C<sub>16</sub>H<sub>22</sub>Br<sub>6</sub>F<sub>2</sub>N<sub>2</sub>Sn (space group P-1, No. 2) | HSE06+D3(BJ) (remark: doubtful: the cell isn't fully relaxed) | volume: 12.3 Å³ per atom; vs observed: volume = 12.91 Å³/atom (296 K, diffraction)